Calculated properties

Calculations on Cs$_{3}$In$_{8}$Pb (space group I-4m2, #119) with r2SCAN yield a magnetic moment of 0.0 μ_B/atom. Calculations on MgCrO$_{4}$ (magnesium chromate) (space group Cmcm, #63) with PBEsol, Reuss's bound at 300 K yield a B$_{R}$ (300 K, PBEsol) of 58 GPa. With r2SCAN, we obtain for PdSb2O6 (space group P42/mnm) a volume per atom of 12 Å^3/atom. Calculations on NdTl (space group Pm-3m, #221) with PBE yield an E$_{f}$ of -0.4 eV/atom. With rev-vdW-DF2, we obtain for Br$_{4}$Cl$_{2}$GeTl$_{2}$ (space group Imm2, #44) an E$_{f}$ of -0.8 eV/atom. Calculations on Bi$_{2}$Hf$_{5}$S$_{13}$ (space group C2/m, #12) with r²SCAN+rVV10 yield an E$_{f}$ of -1.4 eV/atom. Calculations on CrMnO$_{6}$Sb (space group P-42$_{1}$m, #113) with r²SCAN+U yield a maximum spin polarization of the current over all directions of 0.0 %, a max. AM spin splitting of 0.00 eV, an average altermagnetic spin splitting of 0.000 eV and an energy by which the lowest altermagnetic ordering is favored over its best non-AM competitor of -6.8 meV per magnetic atom. Calculations on Bi$_{2}$O$_{3}$ (bismuth oxide) (space group Pnma, #62) with r²SCAN+rVV10 yield a volume per atom of 16 Å^3/atom. In experiments on Bi2O3 (P-421c), the volume is 16.88 Å³/atom (diffraction). Calculations on magnesite (magnesium carbonate) (space group R-3c, #167) with DD-r²SCANH yield a calculated energy band gap of 9.7 eV. With a learned potential, harmonic, on a structure that the potential relaxed and DFT didn't, we obtain for C$_{3}$CuRb$_{2}$ (space group R3m, #160) a lowest zone-center optical phonon frequency (MLIP, imaginary shown as negative) of 25 cm-1, a highest Γ-point phonon frequency without LO-TO splitting (machine-learning potential) of 1982 cm-1, a phonon ω$_{min}$ over cell-doubling q (ML potential, < 0 if imaginary) of 9 cm-1, a MLIP minimum phonon frequency ω$_{min}$ (negative if imaginary, otherwise 0) of 0 cm-1, a highest phonon frequency from a machine-learned interatomic potential of 1982 cm-1 and a mean phonon frequency ⟨ω⟩ (MLIP) of 332 cm-1. With DD-r²SCANH with spin-orbit coupling, we obtain for BLiSe$_{2}$ (space group I-42d, #122) a calculated energy band gap of 3.3 eV. Calculations on LaNiIrAs2 (space group P4/nmm) with r2SCAN yield an E$_{f}$ of -0.9 eV/atom.